Simulation summary

Co4PtNiAl2 in C2/m by DFT (PBEsol) => a-axis lattice constant 8.131 angstrom, unit-cell parameter b 3.585 angstrom, lattice constant c 7.108 angstrom
Mg2Cd4HgSe7 in R3m, P substituting for Se (site 3 of 7), 1 in 28 by DFT (r2SCAN) => a-axis lattice constant 4.292 angstrom, lattice constant c 73.80 angstrom, mean dopant-site bond length (CN = 4) 2.477 angstrom, relative change in volume per atom -0.647 %
L12 TiPd3, Sc_Ti defect, Sc doping level: 11.1% by DFT (r2SCAN) => a-axis lattice constant 3.901 angstrom, mean dopant-site bond length (CN = 12) 2.795 angstrom, relative change in volume per atom 0.584 %
AlCoNiAg in Pmmm by DFT (PBEsol) => a-axis lattice constant 3.416 angstrom, unit-cell parameter b 3.804 angstrom, lattice constant c 3.862 angstrom, ρ 8.354 g/cm3, avg. NN distance rNN 2.556 angstrom, average nearest-neighbor distance around Ag (CN = 12) 2.615 angstrom
Mg2YPd5 in I4/mmm by DFT (r2SCAN) => a-axis lattice constant 4.202 angstrom, lattice constant c 14.90 angstrom
CdGa5Al5O16 in Cm, Ge_Ga defect (site 3 of 4), substituted fraction x = 1/5 by DFT (r2SCAN) => a-axis lattice constant 10.17 angstrom, unit-cell parameter b 5.856 angstrom, lattice constant c 9.938 angstrom, mean dopant-site bond length (CN = 6) 2.118 angstrom, relative change in volume per atom 1.737 %
Ta2CrMn3 in R-3m by DFT (r2SCAN) (remark: doubtful) => a-axis lattice constant 4.969 angstrom, lattice constant c 11.66 angstrom
MgHf4S8 in C2/m, Br_S defect (site 2 of 3), substituted fraction x = 1/16 by DFT (r2SCAN) => a-axis lattice constant 12.44 angstrom, unit-cell parameter b 7.192 angstrom, lattice constant c 8.803 angstrom, mean dopant-site bond length (CN = 3) 2.777 angstrom, relative change in volume per atom 0.324 %
B3 magnesium selenide by hybrid DFT (HSE06) => a-axis lattice constant 5.944 angstrom, ρ 3.266 g/cm3, avg. NN distance rNN 2.574 angstrom, average nearest-neighbor distance around Se (CN = 4) 2.574 angstrom [experiment: MgSe (rock salt, Fm-3m): density 4.2 g/cm³]
Ni2Si in P4/nmm by DFT (r2SCAN) => a-axis lattice constant 3.403 angstrom, lattice constant c 5.820 angstrom, ρ 7.166 g/cm3, avg. NN distance rNN 2.234 angstrom, shortest interatomic distance d_min 2.211 angstrom [experiment: Ni2Si (Pnma): density 7.2 g/cm³ (290 K)]
MnFePtNi in Imm2, Li_Ni defect, substituted fraction x = 1/8 by DFT (PBEsol) => a-axis lattice constant 3.620 angstrom, unit-cell parameter b 3.666 angstrom, lattice constant c 7.298 angstrom, mean dopant-site bond length (CN = 12) 2.604 angstrom, relative change in volume per atom 0.268 %
Cu2SbTe3 in Cc by DFT (r2SCAN) => a-axis lattice constant 6.988 angstrom, unit-cell parameter b 14.64 angstrom, lattice constant c 7.087 angstrom
Hf5N4 in R-3m, Ti_Hf defect (site 1 of 3), substituted fraction x = 1/20 by DFT (r2SCAN) => a-axis lattice constant 3.180 angstrom, lattice constant c 39.31 angstrom, mean dopant-site bond length (CN = 6) 2.242 angstrom, relative change in volume per atom -0.824 %
CaSb2 (calcium diantimonide) in Fddd, As_Sb defect (next to 4 Ca and 8 Sb), substituted fraction x = 1/16 by DFT (PBEsol) => a-axis lattice constant 6.236 angstrom, unit-cell parameter b 6.255 angstrom, lattice constant c 33.03 angstrom, mean dopant-site bond length (CN = 12) 3.379 angstrom, relative change in volume per atom -1.008 %
Rb5NaO2Te in P4/mmm by DFT (r2SCAN) => a-axis lattice constant 5.567 angstrom, lattice constant c 10.36 angstrom
Sc6MnBi2 in P-62m, Si_Bi defect, Si doping level: 25% by DFT (r2SCAN) => a-axis lattice constant 7.596 angstrom, lattice constant c 4.133 angstrom, mean dopant-site bond length (CN = 9) 2.951 angstrom, relative change in volume per atom 0.429 %
ZrTiMn4 in P-3m1 by DFT (PBEsol) => a-axis lattice constant 4.765 angstrom, lattice constant c 7.907 angstrom, ρ 7.665 g/cm3, avg. NN distance rNN 2.483 angstrom, shortest interatomic distance d_min 2.316 angstrom
TaPt6Al in P4/mmm, Si substituting for Al, 1 in 4 by DFT (r2SCAN) => a-axis lattice constant 3.934 angstrom, lattice constant c 7.874 angstrom, mean dopant-site bond length (CN = 12) 2.767 angstrom, relative change in volume per atom 0.099 %
CdZnO2 in Pna2_1 by hybrid DFT (HSE06) => a-axis lattice constant 5.917 angstrom, unit-cell parameter b 6.892 angstrom, lattice constant c 5.469 angstrom, ρ 6.248 g/cm3, avg. NN distance rNN 2.029 angstrom, shortest interatomic distance d_min 1.971 angstrom
MgIn2SiN4 in I-42m by DFT (r2SCAN) => a-axis lattice constant 4.786 angstrom, lattice constant c 9.044 angstrom, ρ 5.421 g/cm3, avg. NN distance rNN 1.905 angstrom, average nearest-neighbor distance around Mg (CN = 4) 2.131 angstrom
Hf3NbAl2C2 in P3m1, Ge substituting for Al (next to 6 Al, 3 Hf and 3 Nb), 1 in 8 by DFT (r2SCAN) => a-axis lattice constant 3.216 angstrom, lattice constant c 14.19 angstrom, mean dopant-site bond length (CN = 12) 3.057 angstrom, relative change in volume per atom -0.541 %
copper(II) molybdate-III in P-1 by hybrid DFT (HSE06) (remark: not the ground state) => a-axis lattice constant 4.853 angstrom, unit-cell parameter b 4.860 angstrom, lattice constant c 5.978 angstrom, ρ 5.392 g/cm3, avg. NN distance rNN 1.822 angstrom, shortest interatomic distance d_min 1.732 angstrom [experiment: a = 4.737, b = 4.872, c = 5.864 Å (crystal structure determination, on the paper's own axes)]
MgAg2SiS4 in Fmm2 by hybrid DFT (HSE06) (remark: doubtful: a label or description may not fit the structure that was computed) => a-axis lattice constant 7.736 angstrom, unit-cell parameter b 7.741 angstrom
Ni3In in P6_3/mmc, Au_In defect, substituted fraction x = 1/6 by DFT (PBEsol) => a-axis lattice constant 5.243 angstrom, lattice constant c 4.174 angstrom, mean dopant-site bond length (CN = 12) 2.605 angstrom, relative change in volume per atom -0.612 %